Formula  Symmetry  Case  Functional  Remark  Result  lab value
zircon scandium vanadate  -  at 8 GPa  HSE  -  lattice parameter a 6.666 Å; lattice parameter c 6.028 Å; density 3.966 g cm⁻³; mean nearest-neighbour (NN) spacing 1.747 Å; shortest Sc–neighbor distance in the first coordination shell 2.088 Å; d<sub>max</sub> from Sc to its first coordination shell 2.329 Å  ScVO4 (I41/amd) at ambient pressure: a = 6.78, c = 6.135 Å (powder), density = 3600 kg/m³
Ga<sub>4</sub>Al<sub>3</sub>NAs<sub>6</sub>  R3m, rhombohedral  -  HSE  -  calculated band gap 0.3 eV  -
InB<sub>3</sub>Sb<sub>4</sub>  Cm, monoclinic  -  HISS  -  average volume per atom 21 Å³/atom  -
K<sub>3</sub>AuC<sub>4</sub>N<sub>4</sub>  R3c, rhombohedral  -  HSE  doubtful: the cell isn't fully relaxed  ΔE<sub>f</sub> -0.2 eV atom⁻¹  -
Na<sub>3</sub>LiCl<sub>4</sub>  Imm2, orthorhombic  -  GGA-PBEsol  -  bulk modulus 21 GPa  -
LaPdCo<sub>4</sub>  Cmmm, orthorhombic  -  r²SCAN  -  average volume per atom 16 Å³/atom  -
V<sub>3</sub>Mo<sub>5</sub>  Im-3m, cubic  -  HSE  -  calculated band gap 0.0 eV  -
ZrAgZnIn  P4mm, tetragonal  -  r²SCAN  -  lowest optical-branch frequency at the BZ center (negative for an imaginary mode) 81.97 cm⁻¹  -
Zr<sub>2</sub>MoAu  Fm-3m, cubic  +3% biaxial strain parallel to (001), zero out-of-plane strain  HISS  without LO-TO splitting  ω<sub>max</sub>(Γ) 191 cm⁻¹  -
eta-Hf<sub>3</sub>N<sub>2</sub>  -  -  HSE06+D3(BJ)  -  average volume per atom 13 Å³/atom  -
SiGe  P6<sub>3</sub>/mmc, hexagonal  -  vdW-DF-cx  -  average volume per atom 18 Å³/atom  -
antiperovskite La<sub>3</sub>InO  Pm-3m, cubic  -  r²SCAN  -  room-temperature resistivity 25 μΩ·cm  -
Ruddlesden-Popper Ba<sub>2</sub>ZrO<sub>4</sub>  I4/mmm, tetragonal  -  GGA-PBEsol  without LO-TO splitting  ω<sub>max</sub>(Γ) 531 cm⁻¹  -
Mn<sub>2</sub>As<sub>7</sub>P  P1, triclinic  -  r²SCAN  -  average distance from As to its 4 nearest neighbors 2.425 Å  -
OsGaCl6  R-3m  -  HSE12  not the ground state  calculated band gap 1.4 eV  -
MnFe<sub>2</sub>ZnN  P4/mmm, tetragonal  +2% biaxial strain parallel to (110), zero out-of-plane strain  GGA-PBEsol  -  lowest optical-branch frequency at the BZ center (negative for an imaginary mode) 157.0 cm⁻¹  -
Ba2YZrO6  C2/m  -  HSE  without LO-TO splitting  ω<sub>max</sub>(Γ) 731 cm⁻¹  -
Ca2La4CoNi3  Cm  +1% biaxial strain in the (001) plane  r²SCAN  -  lowest optical-branch frequency at the BZ center (negative for an imaginary mode) 43.72 cm⁻¹  -
BaSrPdAg  Amm2, orthorhombic  biaxial ε<sub>∥</sub> = -2%, (001) plane  HSE  without LO-TO splitting  ω<sub>max</sub>(Γ) 119 cm⁻¹  -
TaRu<sub>5</sub>Si<sub>4</sub>  P4/mmm, tetragonal  -  r²SCAN  -  lattice parameter a 2.912 Å; lattice parameter c 15.31 Å; density 10.21 g cm⁻³; mean nearest-neighbour (NN) spacing 2.515 Å  -
InB<sub>3</sub>As<sub>2</sub>SbP  Pm, monoclinic  -  LDA  -  average volume per atom 18 Å³/atom  -
HfSi<sub>2</sub>C<sub>3</sub>  P3m1, trigonal  -  DD-RSH-CAM  -  calculated E<sub>g</sub> (direct) 1.862 eV  -
BeO  P42/mnm  -2% biaxial strain in the (110) plane  r²SCAN+rVV10  -  average volume per atom 7 Å³/atom  unstrained BeO (P42/mnm): volume = 6.97 Å³/atom (diffraction)
γ-CuBr  F-43m  at 1 GPa  GFN1-xTB (tight binding)  -  average volume per atom 24 Å³/atom  CuBr (F-43m) at ambient pressure: volume = 23.03 Å³/atom (diffraction)